First-principles data

rhombohedral TiBaO3 by r²SCAN -> gap slope with pressure -53.5 meV/GPa, computed gap slope with log volume 6.12 eV, computed least direct gap slope with log volume 9.13 eV, hydrostatic bulk modulus 114 GPa; vs expt.: bulk modulus = 124 GPa (rhombohedral perovskite, 175 K, high-pressure neutron powder diffraction)
ZnKSb in P63/mmc, hexagonal by r²SCAN+rVV10 -> gap slope with pressure 131 meV/GPa, computed gap slope with log volume -3.36 eV, computed least direct gap slope with log volume -3.36 eV, hydrostatic bulk modulus 25.6 GPa
C15H30O4 in P1 by r²SCAN+rVV10 -> gap slope with pressure 247 meV/GPa, computed gap slope with log volume -3.64 eV, computed least direct gap slope with log volume -3.93 eV, hydrostatic bulk modulus 14.7 GPa
V2ScO6 in Cm, monoclinic by r²SCAN+U -> gap slope with pressure -2.8 meV/GPa, computed gap slope with log volume 0.09 eV, computed least direct gap slope with log volume 0.17 eV, log moment slope with log volume 0.07, hydrostatic bulk modulus 32.0 GPa
PdFr3H5 in P4/mbm, tetragonal by r²SCAN -> gap slope with pressure -155 meV/GPa, computed gap slope with log volume 2.03 eV, computed least direct gap slope with log volume 1.77 eV, hydrostatic bulk modulus 13.1 GPa
Al4CaBaO8 in Imm2, orthorhombic by r²SCAN -> gap slope with pressure 61.8 meV/GPa, computed gap slope with log volume -5.86 eV, computed least direct gap slope with log volume -5.52 eV, hydrostatic bulk modulus 94.8 GPa
Ca3SbAs in Pmmn by r²SCAN+rVV10 -> gap slope with pressure -32.4 meV/GPa, computed gap slope with log volume 1.37 eV, computed least direct gap slope with log volume 1.37 eV, hydrostatic bulk modulus 42.4 GPa
SrP4 in P21/c, monoclinic by r²SCAN+rVV10 -> gap slope with pressure -61.6 meV/GPa, computed gap slope with log volume 2.90 eV, computed least direct gap slope with log volume 1.92 eV, hydrostatic bulk modulus 47.2 GPa
CaN2H4 in P21/c, monoclinic by r²SCAN -> gap slope with pressure 54.3 meV/GPa, computed gap slope with log volume -1.99 eV, computed least direct gap slope with log volume -2.44 eV, hydrostatic bulk modulus 36.7 GPa
HoGaO3 in Pnma by r²SCAN (remark: 4f levels left out) -> gap slope with pressure 57.5 meV/GPa, computed gap slope with log volume -11.9 eV, computed least direct gap slope with log volume -11.9 eV, hydrostatic bulk modulus 206 GPa
C10H6Ag2N10O6 in C2/c, monoclinic by r²SCAN+rVV10 -> gap slope with pressure -47.3 meV/GPa, computed gap slope with log volume 1.21 eV, computed least direct gap slope with log volume 1.28 eV, hydrostatic bulk modulus 25.6 GPa
ZnSrAsO in P-3m1, trigonal by r²SCAN -> gap slope with pressure 6.2 meV/GPa, computed gap slope with log volume -0.45 eV, computed least direct gap slope with log volume -0.45 eV, hydrostatic bulk modulus 72.8 GPa
Sr6Cr2RuO12 in P-1 by r²SCAN+U -> gap slope with pressure 2.5 meV/GPa, computed gap slope with log volume -0.34 eV, log moment slope with log volume 0.47, hydrostatic bulk modulus 136 GPa
K4Al3Si3O12Cl in P-43n by r²SCAN -> gap slope with pressure 44.8 meV/GPa, computed gap slope with log volume -3.60 eV, computed least direct gap slope with log volume -3.60 eV, hydrostatic bulk modulus 80.2 GPa
C8H13NO6 in P21, monoclinic by r²SCAN+rVV10 -> gap slope with pressure -76.4 meV/GPa, computed gap slope with log volume 1.23 eV, computed least direct gap slope with log volume 1.21 eV, hydrostatic bulk modulus 16.1 GPa
eldfellite-type NaVS2O8 by r²SCAN+U -> gap slope with pressure 2.5 meV/GPa, computed gap slope with log volume -0.08 eV, computed least direct gap slope with log volume -0.05 eV, log moment slope with log volume 0.04, hydrostatic bulk modulus 33.2 GPa